Simulation summary

| Compound | Space group | Case | Method | Remark | Result | experiment |
|---|---|---|---|---|---|---|
| Hf₂Ta₃VC₆ | C2/m | - | r2SCAN | - | minimum atomic pair distance r_min 2.163 angstrom | - |
| SnGeBi₂Te₅ | R3m | Cu-on-Sn substitution, 1 out of 4 | LDA+U | - | theoretical maximum bandgap in the neighbourhood of the Fermi energy 0.276 eV; theoretical E_gap (HOMO-LUMO) 0.000 eV | - |
| Ca₂Rh₄GaSn₃ | C222 | Bi-on-Sn substitution (4-fold site), 1 out of 9 | r2SCAN | - | lattice constant a 6.232 angstrom; unit-cell parameter b 6.237 angstrom; c-axis lattice parameter 10.66 angstrom; mean dopant-site bond length (CN = 4) 2.637 angstrom; relative variation of the volume per atom 0.849 % | - |
| Ga₈P₇As | P1 | neutral Ga vacancy (site 2 of 8), 32-atom supercell | r2SCAN+D4 | doubtful: the moment doesn't fit the electron count, so bands are partly filled on this k-mesh | M_tot per cell 1.446 μB; maximum spin magnetic moment on a single atom 0.309 μB | - |
| HgGe2S2 | R-3m | (11-20) surface, 5.4 Å film | HSE06 | - | theoretical bandgap 1.35 eV | - |
| Ta₂Al | I4/mcm | (101)-oriented surface, 5.9 Å thick layer | WC | doubtful: it includes the strain energy of another functional's geometry | surface energy 2.62 J/m2 | - |
| NaLuRuH₆ | F4̄3m | - | r2SCAN0 | - | theoretical maximum bandgap in the neighbourhood of the Fermi energy 5.076 eV; theoretical E_gap (HOMO-LUMO) 5.076 eV | - |
| CaIn₂Ge₂ | P3̄m1 | La-on-Ca substitution, 1 out of 6 | HSE06 | - | density of states N(E) averaged over approximately EF ± 0.4 eV 0.170 states/eV per atom | - |
| SnPt₂Se₆ | - | Pb-on-Sn substitution in a sheet, 1 out of 4 | HSE12s | - | theoretical maximum bandgap in the neighbourhood of the Fermi energy 1.684 eV; theoretical E_gap (HOMO-LUMO) 1.684 eV | - |
| K₂HgTe₂ | C2/m | (010)-oriented surface, 10.6 Å thick layer | r2SCAN | - | ionization energy 4.84 eV | - |
| VPtSSe₃ | Cm | - | HSE12s | - | net magnetization 0.17 μ_B/atom | - |
| h-gallium(II) telluride | - | Mn-on-Te substitution, 1 out of 16 | r2SCAN+rVV10 | - | M_tot per cell 3 μB; maximum spin magnetic moment on a single atom 4.005 μB | - |
| PtBr2I2 | C2/m | Te substituting for Br, 1 in 10 | rVV10 | - | substitution energy 1.36 eV | - |
| CsClF2 | C2/m | - | PBEsol+D3 | doubtful: it includes the strain energy of another functional's geometry | formation energy per atom -1.83 eV/atom | - |
| Y₃IrNi₂Al₃ | P6̄2m | - | WC | - | density of states N(E) averaged over approximately EF ± 0.4 eV 0.789 states/eV per atom | - |
| TaFe₄In | F4̄3m | neutral Ta-on-Fe antisite defect, 24-atom supercell | PBEsol+DMFT | - | long-time d-shell moment in the paramagnet (maximum over sites) 0.953 μB; largest instantaneous d-shell magnetic moment 1.980 μB | - |
| MgCo | Fd3̄m | - | r2SCAN | - | density of states N(E) averaged over approximately EF ± 0.4 eV 0.809 states/eV per atom; spin polarisation in the vicinity of the Fermi level -56.76 %; maximum spin magnetic moment on a single atom 1.979 μB | - |
| Ta₃NbV₂C₆ | P3m1 | neutral C vacancy (site 1 of 6), 48-atom supercell | r2SCAN | - | density of states N(E) averaged over approximately EF ± 0.4 eV 0.394 states/eV per atom | - |
| Fe₂Ni₇ | P3̄1m | neutral Fe vacancy, 27-atom supercell | PBEsol | - | density of states N(E) averaged over approximately EF ± 0.4 eV 1.150 states/eV per atom; spin polarisation in the vicinity of the Fermi level -56.50 %; maximum spin magnetic moment on a single atom 2.796 μB | - |
| TaNbMoWSe₈ | Pm | - | HSE06+D3(BJ) | doubtful: the cells may differ in a second way, such as a distortion that only some of them made, so their differences needn't come from the stated change | density of states N(E) averaged over approximately EF ± 0.4 eV 0.268 states/eV per atom | - |
| Y₂CoNiB₂N₂ | P4̄m2 | - | PBEsol+DMFT | - | long-time d-shell moment in the paramagnet (maximum over sites) 0.123 μB; largest instantaneous d-shell magnetic moment 1.425 μB | - |
| Mg3Si2 | P4/mbm | - | PET-OMAD-S (machine-learned potential) | - | B0 59 GPa | - |
| VPtGa | Cmcm | W-on-vanadium substitution, 1 out of 8 | PBEsol+DMFT | - | long-time d-shell moment in the paramagnet (maximum over sites) 1.920 μB; largest instantaneous d-shell magnetic moment 2.558 μB | - |
| Sc₅PdGa₄ | P4/mmm | (101)-oriented surface, 13.0 Å thick layer | HSE06 | doubtful: it includes the strain energy of another functional's geometry | surface energy 1.53 J/m2 | - |
| MgTiAu₄ | P4/mmm | (110)-oriented surface, 9.6 Å thick layer | HSE12 | - | density of states N(E) averaged over approximately EF ± 0.2 eV 0.374 states/eV per atom | - |
| Ta2Si | I4/mcm | Ag substituting for Si, 1 in 8 | LDA | - | density of states N(E) averaged over approximately EF ± 0.4 eV 0.615 states/eV per atom | - |
| La₄PtZn₃ | P4/mmm | neutral La-on-Zn antisite defect (14-fold site), 32-atom supercell | PBEsol | - | density of states N(E) averaged over approximately EF ± 0.4 eV 0.914 states/eV per atom | - |
| MnCu₂Zn₆ | C2/m | - | r2SCAN | not the ground state | density of states N(E) averaged over approximately EF ± 0.2 eV 0.329 states/eV per atom; spin polarisation in the vicinity of the Fermi level -27.99 %; shear modulus (VRH average) 33.42 GPa; E_Hill 90.91 GPa; maximum spin magnetic moment on a single atom 3.861 μB; Poisson's ratio from the Hill-averaged bulk and shear moduli 0.360 | - |
| InAt₃ | C2/m | freestanding sheet, number of layers: 2 | LDA | doubtful | reciprocal of the direction-averaged inverse hole effective mass 0.534 m_e | - |
| Mo₂Se₃Te | P6̄m2 | - | r2SCAN+D3(BJ) | - | lattice constant a 3.357 angstrom; c-axis lattice parameter 26.56 angstrom | - |
| Cu₃Nb₂O₈ | P1̄ | (001)-oriented surface, 5.8 Å thick layer | r2SCAN | not the ground state | theoretical bandgap 0.50 eV | Cu3Nb2O8 (P-1): band gap = 2.5 eV (film, 145 nm, 295 K, UV-vis absorption edge) |
| Zn₂SSe | Pm | P-on-Se substitution (site 2 of 4), 1 out of 8 | PET-OMAD-S (machine-learned potential) | - | substitution energy 1.63 eV | - |